{"compound": "Ti6CSb2", "space_group": "P-62m", "method": "SevenNet-l3i5 (machine-learned potential)", "remark": "without LO-TO splitting", "highest zone-center phonon frequency [cm-1]": 439}
{"compound": "SrRuGe3", "space_group": "I4mm, no. 107", "method": "DFT-PBEsol", "remark": "without LO-TO splitting", "highest zone-center phonon frequency [cm-1]": 262}
{"compound": "Al5P4Sb", "space_group": "R3m, no. 160", "method": "DFT-PBEsol", "remark": "doubtful: the gap is so narrow that the bands may be crossed or inverted", "calculated smallest direct gap [eV]": 0.816}
{"compound": "Ga7N2P2As3", "space_group": "R3m, no. 160", "method": "SCAN+rVV10", "calculated band gap [eV]": 0.00}
{"compound": "FeRh3Ga2", "space_group": "P4/mmm, no. 123", "method": "DFT-PBEsol", "volume [Å³/atom]": 13.2}
{"compound": "Mg2Cd2ZnTe5", "space_group": "R3m, no. 160", "system": "shear strain of +2.25% between the [0001] and [1-100] directions", "method": "HSE12", "calculated band gap [eV]": 2.31}
{"compound": "InGaAl2N4", "space_group": "R-3m, no. 166", "system": "-1% equibiaxial strain in (0001)", "method": "DFT-r2SCAN", "strain normal to the (0001) plane [%]": 0.308}
{"compound": "Sr2Rh3Zn", "space_group": "R-3m", "method": "DFT-r2SCAN", "volume [Å³/atom]": 19.1}
{"compound": "Sc2PdAg", "space_group": "P4/mmm, no. 123", "method": "PBEsol+DMFT", "largest lasting moment of a d shell in the paramagnet [μB]": 0.021, "largest instantaneous moment of a d shell [μB]": 0.744, "mass enhancement of the quasiparticles": 1.004}
{"compound": "ZrAuAl", "space_group": "P63/mmc", "system": "-3% uniaxial strain along [11-20]", "method": "DFT-r2SCAN", "remark": "without LO-TO splitting", "highest zone-center phonon frequency [cm-1]": 353}
{"compound": "CsKSeS", "space_group": "P3m1", "method": "PET-MAD-S 1.6 (machine-learned potential)", "shear modulus (Hill average) [GPa]": 8.71, "Young's modulus (Hill average) [GPa]": 22.14, "elastic constant C11 [GPa]": 29.37, "elastic constant C12 [GPa]": 15.25, "elastic constant C13 [GPa]": 8.94, "elastic constant C33 [GPa]": 23.04}
{"compound": "TlAlPAs", "space_group": "P-4m2", "method": "PET-MAD-S 1.6 (machine-learned potential)", "volume [Å³/atom]": 25.1}
{"compound": "CsKAuAs", "space_group": "Ama2, no. 40", "system": "with the lattice vectors of RbKAuAs", "method": "DFT-r2SCAN", "remark": "without LO-TO splitting", "highest zone-center phonon frequency [cm-1]": 215}
{"compound": "TaAuAg", "space_group": "P4/nmm", "method": "DFT-r2SCAN", "resistivity times mean free path, ρλ (along c) [10⁻¹⁶ Ω m²]": 29.27}
{"compound": "ZrSn3O8", "space_group": "I-42m, no. 121", "method": "DFT-r2SCAN", "density [g/cm³]": 6.959, "mean distance to the nearest neighbour [Å]": 2.013, "lattice constant a [Å]": 5.048, "lattice constant c [Å]": 10.77, "mean distance from Zr to its 4 nearest neighbours [Å]": 2.094, "mean distance from Sn to its 4 nearest neighbours [Å]": 2.014}
{"compound": "Sn4Se3Te", "space_group": "R-3m, no. 166", "method": "optB88-vdW", "remark": "without LO-TO splitting", "highest zone-center phonon frequency [cm-1]": 147}
{"compound": "Na2Te", "space_group": "P4/nmm", "method": "DFT-PBEsol", "lowest optical phonon at the zone centre (negative if imaginary) [cm⁻¹]": 57.27}
{"compound": "alpha-tin monosulfide", "system": "+1% equibiaxial strain in (100)", "method": "DFT-HSE06", "calculated smallest direct gap [eV]": 1.800, "lab value": "unstrained SnS (alpha-SnS, orthorhombic Pnma): smallest direct gap = 1.3 eV (single crystal, 300 K, spectroscopic ellipsometry)"}
{"compound": "Ag2AuCu", "space_group": "P4/mmm, no. 123", "method": "OFR2", "remark": "doubtful: it includes the strain energy of another functional's geometry", "formation energy [eV/atom]": 0.03}
{"compound": "MgHg3SeTe3", "space_group": "R3m, no. 160", "system": "with the lattice vectors of MgCd3SeTe3", "method": "DFT-r2SCAN", "mean distance to the nearest neighbour [Å]": 2.765, "mean distance from the Hg site to its 4 nearest neighbours [Å]": 2.806}
{"compound": "SnSiO3", "space_group": "R-3, no. 148", "method": "DFT-PBEsol", "hole mass (harmonic mean over directions) [m_e]": 0.448, "shear modulus (Hill average) [GPa]": 39.63, "Young's modulus (Hill average) [GPa]": 93.74, "elastic constant C11 [GPa]": 247.7, "elastic constant C12 [GPa]": 69.86}
{"compound": "Ga3AlAs3Bi", "space_group": "R3m, no. 160", "method": "PET-MAD-S 1.6 (machine-learned potential)", "bulk modulus [GPa]": 58}
{"compound": "Sr9Te2Se", "space_group": "C2/m, no. 12", "method": "DFT-PBEsol", "density of states within about 0.4 eV of the Fermi level [states/eV per atom]": 0.962, "shear modulus (Hill average) [GPa]": 8.03, "Young's modulus (Hill average) [GPa]": 20.91, "Poisson's ratio (Hill average)": 0.302, "longitudinal speed of sound in a polycrystal [km/s]": 2.871, "transverse speed of sound in a polycrystal [km/s]": 1.528}
{"compound": "NbAs", "space_group": "I41md", "system": "-2.4% biaxial strain in the (100) plane", "method": "HISS+SOC", "volume [Å³/atom]": 16.6, "lab value": "unstrained NbAs (I41md): volume = 17.39 Å³/atom (diffraction)"}
{"compound": "ZnTi2Mo", "space_group": "P4/mmm, no. 123", "method": "DFT-HSE06", "density of states within about 0.2 eV of the Fermi level [states/eV per atom]": 0.684, "mean Fermi velocity [10⁵ m/s]": 4.044}
{"compound": "Au4Se4Br3F", "space_group": "P1, no. 1", "method": "PET-MAD-S 1.6 (machine-learned potential)", "lowest optical phonon at the zone centre (negative if imaginary) [cm⁻¹]": 14.06}
{"compound": "MgZn2Cl6", "space_group": "C2/m, no. 12", "method": "rVV10", "shear modulus (Hill average) [GPa]": 12.49, "Young's modulus (Hill average) [GPa]": 32.49, "Poisson's ratio (Hill average)": 0.301}
{"compound": "TiAgGa", "space_group": "P4/nmm, no. 129", "method": "DFT-r2SCAN", "density of states within about 0.2 eV of the Fermi level [states/eV per atom]": 0.653, "Drude plasma energy (mean over directions) [eV]": 3.628, "Drude plasma energy (in the basal plane) [eV]": 3.882, "Drude plasma energy (along c) [eV]": 3.058, "resistivity times mean free path, ρλ (mean over directions) [10⁻¹⁶ Ω m²]": 13.94, "resistivity times mean free path, ρλ (in the basal plane) [10⁻¹⁶ Ω m²]": 11.97}
{"compound": "Ta4GaAlC2", "space_group": "P-6m2", "method": "PET-OMat-S (machine-learned potential)", "formation energy [eV/atom]": -0.55}
{"compound": "RuIr5", "space_group": "Cmmm, no. 65", "method": "SevenNet-l3i5 (machine-learned potential)", "volume [Å³/atom]": 14.4}
{"compound": "MgInAlS4", "space_group": "I-4, no. 82", "method": "HSE03", "calculated band gap [eV]": 3.35}
{"compound": "CsH2N", "space_group": "Cm", "system": "+2% biaxial strain in the (100) plane", "method": "r2SCAN+D3(BJ)", "volume [Å³/atom]": 18.3}